Computed values

- Rb2Au2HfTe4 (rubidium gold hafnium telluride) (space group C2/m): PET-OMat-S (machine-learned potential) Hill-averaged shear modulus GH 11.89 GPa, aggregate Young's modulus Y (VRH) 30.84 GPa, νH 0.297, polycrystalline longitudinal sound velocity 2.401 km/s, isotropic aggregate VS 1.290 km/s, Debye temperature (elastic) 134.5 K
- carbon disulfide (space group Pnma): rVV10 cell volume per atom 25 Å³/atom
- K2VBr6 (space group Fm-3m), spins ferromagnetic: r2SCAN electronic DOS in a window of about ±0.4 eV centered on the Fermi energy 0.451 states/eV per atom, spin polarisation of the electronic states near the Fermi level 95.44 %, largest local spin magnetic moment μ_spin 1.211 μB
- MgZnSe2 (magnesium zinc selenide) (space group R3m): PBEsol bulk modulus 55 GPa
- Br1 Cl5 Cs2 Ni1 (space group I4mm), +1.2% (001) biaxial strain: PBEsol strain energy Es 0.349 meV/atom, mean in-plane normal stress in the tension-positive convention 0.226 GPa
- Ge6 Se5 Te1 (space group C2/m): LDA (remark: doubtful: it includes the strain energy of another functional's geometry) heat of formation -0.2 eV atom⁻¹
- SrPb2N2 (strontium lead nitride) (space group P-3m1): WC heat of formation -0.4 eV atom⁻¹
- LaCuO3 (space group R-3c): HSE06 calculated bandgap 0.0 eV
- 4H-silver, under uniaxial strain of -1% in the [0001] direction: SCC-DFTB (tight binding) cell volume per atom 19 Å³/atom; vs observed: unstrained Ag (P63/mmc): volume 18.04 Å³/atom (diffraction)
- Br1 H1 O1 Sr1 (space group P63mc): HSE12 conduction-band effective mass 0.35 m_e
- Ta-Nb compound TaNb10 (space group C2/m): r2SCAN d_min(Nb–first shell) 2.843 angstrom, maximum distance from Nb to its first-shell neighbors 2.873 angstrom
- MgCdZn4Se6 (space group Cm): PBEsol conduction-band effective mass 0.10 m_e
- Fe2TeSeS2 (space group Pm), at 12 GPa: r2SCAN calculated bandgap 0.0 eV
- Pd-Sn-Bi compound PdSn3Bi3 (space group I4mm): PET-MAD-S 1.6 (machine-learned potential) heat of formation 0.1 eV atom⁻¹
- C4H16Cl6N2Pt (space group Immm): WC (remark: doubtful) hole conductivity effective mass (directional harmonic mean) 4.686 m_e
- alumina (space group Pbca): HSE06 calculated lowest direct band-gap energy E_dir 7.669 eV; vs observed: Al2O3 (α, R-3c): band gap 8.8 eV (300 K)
- Bi2FeAlO6 (space group P4/mmm): r2SCAN electronic DOS in a window of about ±0.2 eV centered on the Fermi energy 0.054 states/eV per atom, spin polarisation of the electronic states near the Fermi level 60.14 %, largest local spin magnetic moment μ_spin 4.129 μB
- Pb3Cd2S5 (lead cadmium sulfide) (space group R-3m): MACE-MPA-0 (machine-learned potential) minimum optical phonon frequency ω_min at the Γ point (imaginary modes negative) 28.69 1/cm
- Pt-Cu-Al compound PtCuAl (space group Imma), at a pressure of 2.5 GPa: PBEsol cell volume per atom 13 Å³/atom
- fcc iron (space group Fm-3m), -1.5% axial strain along [110] at fixed cross-section: r2SCAN electronic DOS in a window of about ±0.2 eV centered on the Fermi energy 0.826 states/eV per atom, average electron speed at the Fermi level 4.269 10⁵ m/s, spin polarisation of the electronic states near the Fermi level -68.76 %, largest local spin magnetic moment μ_spin 2.841 μB, strain energy Es 1.767 meV/atom, σ_uniaxial (tensile > 0) -2.839 GPa; vs observed: unstrained Fe (γ, Fm-3m): ordered moment 0.7 μB (for Fe, neutron diffraction)
- C1 Ge3 Sn8 (space group P3m1): r2SCAN+rVV10 (remark: doubtful: it includes the strain energy of another functional's geometry) heat of formation 0.3 eV atom⁻¹
- Rh-Ag compound RhAg6 (space group I4/mmm): PBEsol electronic DOS in a window of about ±0.2 eV centered on the Fermi energy 0.593 states/eV per atom, spin polarisation of the electronic states near the Fermi level -18.73 %, largest local spin magnetic moment μ_spin 0.359 μB
- AgTlO2 (silver thallium oxide) (space group R-3m), +1.2% (11-20) biaxial strain: PBEsol electronic DOS in a window of about ±0.2 eV centered on the Fermi energy 0.250 states/eV per atom, average electron speed at the Fermi level 2.367 10⁵ m/s, strain energy Es 2.425 meV/atom, mean in-plane normal stress in the tension-positive convention 2.136 GPa
- iridium monosilicide (space group Pm-3m): WC electronic DOS in a window of about ±0.2 eV centered on the Fermi energy 1.152 states/eV per atom, average electron speed at the Fermi level 3.242 10⁵ m/s